According to r²SCAN, Ag1 Ca8 Cu1 Pd6 in Fmm2 has a mean atomic volume of 23.8 Å3/atom.
In the lab, unstrained Sr3V2O8 (R-3m) shows a volume of 14.10 Å³/atom (diffraction). At the HSE06 level, strontium orthovanadate in R-3m (-1% isotropic strain within the (10-10) plane) shows a mean atomic volume of 14.0 Å3/atom.
At the r2SCAN+rVV10 level, C2H9N4O4As in Cc shows a mean atomic volume of 9.0 Å3/atom.
At the LDA level, Au3 Co1 in I4/mmm (remark: not the ground state) shows a mean atomic volume of 15.1 Å3/atom.
According to rev-vdW-DF2, Pt1 Ta1 Te5 in Cmcm (-3% isotropic strain within the (010) plane) has a mean atomic volume of 26.9 Å3/atom.
At the GGA-PBEsol level, Ag1 Al3 In1 Ru2 in Amm2 (+1.2% isotropic strain within the (001) plane) shows a mean atomic volume of 15.5 Å3/atom.
At the GGA-PBEsol level, Co5 Ga2 Mn1 in I4/mmm (-2% isotropic strain within the (110) plane) shows a mean atomic volume of 11.2 Å3/atom.
At the GGA-PBEsol level, Fe2 Ir1 Rh1 Zr4 in P4/mmm shows a mean atomic volume of 16.5 Å3/atom.
At the SevenNet-0 (machine-learned potential) level, rock-salt neptunium monophosphide shows a mean atomic volume of 22.2 Å3/atom.
At the r2SCAN+rVV10 level, Ge3Bi2Se6 in R3m (at 2 GPa) shows a mean atomic volume of 24.3 Å3/atom.
At the rev-vdW-DF2 level, Bi3 P1 S3 Te3 in Pm shows a mean atomic volume of 28.4 Å3/atom.
According to SevenNet-0 (machine-learned potential), Pb1 S4 Sn2 Zn1 in Pmm2 has a mean atomic volume of 24.4 Å3/atom.
At the rVV10 level, Co4 Fe1 Pd1 in P6/mmm shows a mean atomic volume of 12.2 Å3/atom.
According to GGA-PBEsol, PdCoSn in P4/nmm has a mean atomic volume of 15.7 Å3/atom.
In experiments on unstrained Ti3Al (P63/mmc), the volume is 16.72 Å³/atom (300 K, diffraction). According to r2SCAN+D3(BJ)-ATM, α2-trititanium aluminide (+2.4% isotropic strain within the (10-10) plane) has a mean atomic volume of 16.8 Å3/atom.
At the rVV10 level, carbon diselenide in P42/mnm (initial structure: P42/mnm) shows a mean atomic volume of 29.5 Å3/atom.